Calculated properties

At the rVV10 level, MgGa2SnO6 (P-3m1) shows a bulk modulus of 91 GPa.
At the optB88-vdW level, NaAuPbTe2 (P2/c) (remark: doubtful) shows a mean electron effective mass of 0.23 m_e.
According to BLYP, HfNiCuIn (F-43m) has a formation energy of -0.2 eV/atom.
According to DFT-r2SCAN, Sc6In3P2N (C2/m) has a mean distance from N to its 6 nearest neighbours of 2.298 Å and a mean distance from P to its 6 nearest neighbours of 2.536 Å.
At the DFT-HSE06 level, In5N3As2 (R-3m) shows a density of states within about 0.2 eV of the Fermi level of 0.229 states/eV per atom.
At the r2SCANh+SOC level, rubidium dichloroiodate (P63/mmc) shows a theoretical band gap of 3.0 eV.
According to HLE17, GaAl3NAs3 (R3m) has a density of states within about 0.2 eV of the Fermi level of 0.056 states/eV per atom.
According to DFT-r2SCAN, Ag2CdGeTe2Se2 (C2) (+0.75% biaxial strain in the (100) plane) has a lowest optical phonon at the zone centre (negative if imaginary) of 28.29 cm⁻¹.
According to DFT-r2SCAN, chalcopyrite zinc germanium diarsenide (I-42d) ((001)-plane biaxial strain: +3.6%) has a volume of 23 Å³/atom. Measurements on unstrained ZnGeAs2 (I-42d) find a volume of 22.40 Å³/atom (diffraction).
At the DFT-r2SCAN level, ZnCd3O4 (Pmmm) shows a density of 7.908 g/cm³, a mean distance to the nearest neighbour of 2.252 Å, a lattice constant a of 3.233 Å, a lattice constant b of 4.635 Å, a lattice constant c of 6.540 Å and a mean distance from the Zn site to its 6 nearest neighbours of 2.233 Å.
At the r2SCAN+SOC level, Ca2Pt3Rh (R-3m) shows a density of states within about 0.2 eV of the Fermi level of 0.369 states/eV per atom.
At the DFT-r2SCAN level, BeNaAgSiSe4 (I-4) shows a lowest optical phonon at the zone centre (negative if imaginary) of 41.77 cm⁻¹, a mean electronic relative permittivity of 5.894, a long-wavelength refractive index (mean over directions) of 2.428 and a birefringence (extraordinary less ordinary index) of -0.126.